α-Sn (space group Fd-3m) | rSCAN | volume: 35.4 Å³/atom; vs lab value: volume 34.19 Å³/atom (diffraction)
inverse perovskite SnCa3O | DFT-PBEsol | volume: 21.8 Å³/atom; vs lab value: volume 22.59 Å³/atom (diffraction)
Cu2TiSc (space group P4/mmm, No. 123), -1.2% biaxial strain in the (001) plane | DFT-PBEsol | volume: 15.1 Å³/atom
TiTa2C3 (space group Immm, No. 71), -1.5% biaxial strain in the (010) plane | SevenNet-0 (machine-learned potential) | volume: 10.7 Å³/atom
GaInN2 (space group P-4m2, No. 115), +0.5% biaxial strain in the (001) plane | GFN1-xTB (tight binding) | volume: 14.9 Å³/atom
RbYOSe (space group Pmm2) | DFT-PBE | volume: 30.8 Å³/atom
TaRu3 (space group Pm-3m), +0.5% uniaxial strain along [110] | DFT-PBEsol | volume: 14.3 Å³/atom
Ga3InS4 (space group P3m1, No. 156) | PBE+D4 | volume: 22.3 Å³/atom
Cr (space group Im-3m) | SevenNet-l3i5 (machine-learned potential) | volume: 11.6 Å³/atom; vs lab value: volume 11.99 Å³/atom (diffraction)
Ti8Hf (space group Amm2, No. 38), +2% biaxial strain in the (001) plane | PET-MAD-S 1.6 (machine-learned potential) | volume: 18.2 Å³/atom
Al2AsSb (space group R3m) | DFT-PBE | volume: 26.7 Å³/atom
SrBaSi4 (space group P-3m1, No. 164) | DFT-PBE | volume: 24.5 Å³/atom
Fe (space group I4/mmm), -1.5% biaxial strain in the (001) plane | MACE-MPA-0 (machine-learned potential) | volume: 10.1 Å³/atom; vs lab value: unstrained Fe (Im-3m): volume 11.84 Å³/atom (diffraction)
AlAuTeSe (space group Pmm2, No. 25), at 2 GPa | r²SCAN+D3(BJ) | volume: 23.4 Å³/atom
NbZrCN (space group P4/mmm, No. 123) | SevenNet-l3i5 (machine-learned potential) | volume: 11.9 Å³/atom
A-type scandia | rigid-ion Morse (force field) | volume: 11.7 Å³/atom; vs lab value: Sc2O3 (Ia-3): volume 11.96 Å³/atom (diffraction)
Al2NP (space group R3m, No. 160), +1% uniaxial strain along [1-100] | DFT-PBEsol | volume: 15.0 Å³/atom
MnP-type nickel germanide, -2.4% biaxial strain in the (100) plane | DFT-PBEsol | volume: 12.9 Å³/atom; vs lab value: unstrained NiGe (Pnma): volume 13.40 Å³/atom (diffraction)
HfTi2N3 (space group P-3m1) | PET-OMAD-S (machine-learned potential) | volume: 10.0 Å³/atom
Cd2SSe (space group R-3m, No. 166) | DFT-PBEsol | volume: 21.0 Å³/atom
δ-niobium nitride, at 5 GPa | optB88-vdW | volume: 10.7 Å³/atom; vs lab value: NbN (Fm-3m) at ambient pressure: volume 10.50 Å³/atom (diffraction)
TiSnSr2O6 (space group I4/m, No. 87) | DFT-PBE | volume: 13.1 Å³/atom
PdK2C2 (space group P-3m1, No. 164) | DFT (r2SCAN) | volume: 23.8 Å³/atom
MnFe4Co2 (space group Fmm2) | MEAM (force field) | volume: 11.6 Å³/atom